Simulation summary

Formula & Symmetry & System & Functional & Remark & Result & expt. \\
\hline
Pt3Ni2Au(110) slab & P4/mmm, no. 123 & 3.9 Å thick film & EAM (force field) & - & surface energy 2.2 J m⁻² & - \\
BaRh2Zn2(100) slab & I4/mmm, no. 139 & 11.2 Å thick film & r2SCAN+SOC & doubtful: it includes the strain energy of another functional's geometry & surface energy 1.1 J m⁻² & - \\
Au2Cu13 & P-1, no. 2 & - & HSE12 & - & average DOS within approximately ±0.4 eV of the Fermi level 0.218 states/eV per atom & - \\
KLiCrO4 & I-4, no. 82 & - & HSE06 & - & mean atomic volume 18 Å³ per atom & KLiCrO4 (Pna21): volume = 15.01 Å³/atom (diffraction) \\
CaMnCl6 & C2, no. 5 & free-standing 2D crystal, N = 2 layers & HISS & - & electron effective mass 4.13 mₑ & - \\
InGaSe3 & Cc & - & PET-OMAD-S (machine-learned potential) & - & mean atomic volume 26 Å³ per atom & - \\
CaMgLa4Se2S4 & Pm, no. 6 & - & PET-OMat-S (machine-learned potential) & - & formation energy per atom -1.9 eV per atom & - \\
Sr4PbS5 & I4/mmm & O substituting for S (next to 6 Sr), 1 in 25 & r2SCAN & doubtful & substitution energy 0.0 eV & - \\
Ti2S3 & P-31c, no. 163 & neutral native Ti interstitial (Ti(i)), supercell size: 40 atoms, chemical potential limit: Ti-rich & AM05 & doubtful: it includes the strain energy of another functional's geometry & formation energy -1.6 eV & - \\
avogadrite (KBF4) & Pnma & (100) surface, 13.0 Å film & vdW-DF3-opt2 & - & conduction band minimum below the vacuum level 1.4 eV & - \\
Ti3Ru2(101) slab & P4/mmm, no. 123 & 6.0 Å thick film & r2SCAN & - & mean nearest-neighbour distance 2.495 Å; slab thickness between the outermost nuclei 5.471 Å; minimum distance between any two atoms 2.448 Å & - \\
YPb2SbO6 & C2/m, no. 12 & Ba replacing Y (Ba(Y)), sublattice concentration 1/4 & LDA & - & computed largest spacing between adjacent energy levels near the Fermi level 2.061 eV; computed HOMO-LUMO energy gap ΔEHL 0.000 eV & - \\
Mg3WPt12 & P4/mmm, no. 123 & Ca replacing Mg (Ca(Mg)) (site 1 of 2), sublattice concentration 1/6 & r2SCAN+rVV10 & - & substitution energy 0.0 eV & - \\
CaZrSi2O7 & C2 & - & HSE06 & - & a-axis lattice constant 6.846 Å; unit-cell edge length b 8.691 Å; c 4.691 Å & a = 6.852 Å (single crystal, single-crystal X-ray diffraction, on the paper's own axes) \\
Cu2ZnSnS4 & I-4, no. 82 & Y replacing Sn (Y(Sn)), sublattice concentration 1/4 & r2SCAN & - & a-axis lattice constant 5.409 Å; c 10.96 Å; avg. dopant–NN distance (4 neighbors) 2.587 Å; change in cell volume per atom 1.140 % & - \\
Y4AsP2 & P21/m, no. 11 & Lu replacing Y (Lu(Y)) (next to 4 P), sublattice concentration 1/16 & PET-MAD-S 1.6 (machine-learned potential) & - & substitution energy 0.3 eV & - \\
Al4PAsSb2 & P3m1 & (11-20) surface, 10.3 Å film & EV93 & - & conduction band minimum below the vacuum level 3.4 eV & - \\
ordered Hf0.8Zr0.2Co(101) slab & P4/mmm, no. 123 & 9.2 Å thick film & HISS & - & average DOS within approximately ±0.2 eV of the Fermi level 0.298 states/eV per atom; spin polarisation near the Fermi level 45.28 %; largest atomic spin magnetic moment 1.773 μ_B & - \\
FeAlSi & I4mm, no. 107 & neutral Al vacancy (V(Al)), calculated in a cell of 27 atoms & r2SCAN & - & average DOS within approximately ±0.4 eV of the Fermi level 0.194 states/eV per atom; spin polarisation near the Fermi level 38.81 %; total magnetization of the cell 6 μ_B; largest atomic spin magnetic moment 0.996 μ_B & - \\
Pd3In & Pm-3m & (311) surface, 6.0 Å film & PBEsol & - & surface energy 1.6 J m⁻² & - \\
In3GaPAs3(11-20) slab & P3m1, no. 156 & 10.5 Å thick film & PBEsol & - & computed band gap 1.0 eV & - \\
Fe5Si(101) slab & P4/mmm, no. 123 & 10.6 Å thick film & SevenNet-0 (machine-learned potential) & - & surface energy 1.8 J m⁻² & - \\
Zr4Ag & I4/mmm, no. 139 & Au replacing Ag (Au(Ag)), sublattice concentration 1/5 & r2SCAN+SOC & - & average DOS within approximately ±0.4 eV of the Fermi level 0.957 states/eV per atom & - \\
Pb5SSe2Te2 & C2/m, no. 12 & - & HSE06 & doubtful & electron effective mass 0.17 mₑ & - \\
In6AsSb5(010) slab & Amm2, no. 38 & 8.9 Å thick film & HSE06 & - & E_vac − EF 4.4 eV & - \\
AlB2-type TaB2 & P6/mmm & W substituting for Ta, 1 in 8 & WC & - & average DOS within approximately ±0.4 eV of the Fermi level 0.318 states/eV per atom & - \\
CaVGe3 & P63/mmc, no. 194 & - & PET-OMAD-S (machine-learned potential) & - & bulk modulus B0 94 GPa & - \\
Zn4Al & R-3m, no. 166 & - & LDA & - & average DOS within approximately ±0.2 eV of the Fermi level 0.283 states/eV per atom & - \\
TiFe2Al5(100) slab & I4/mmm, no. 139 & 7.8 Å thick film & HSE06 & doubtful: it includes the strain energy of another functional's geometry & surface energy 1.7 J m⁻² & - \\
CaRh2GaGe & I4mm, no. 107 & - & AM05 & - & average DOS within approximately ±0.4 eV of the Fermi level 0.408 states/eV per atom & - \\
Sc2ZrIn(100) slab & I-4m2, no. 119 & 8.7 Å thick film & MACE-MPA-0 (machine-learned potential) & - & surface energy 1.3 J m⁻² & - \\
Li3VOF5 & P1, no. 1 & Cr replacing vanadium (Cr(V)), sublattice concentration 1/4 & r2SCAN & - & a-axis lattice constant 4.914 Å; unit-cell edge length b 4.950 Å; c 5.153 Å; mean distance between the dopant and the closest atom 1.665 Å; change in cell volume per atom -0.113 % & - \\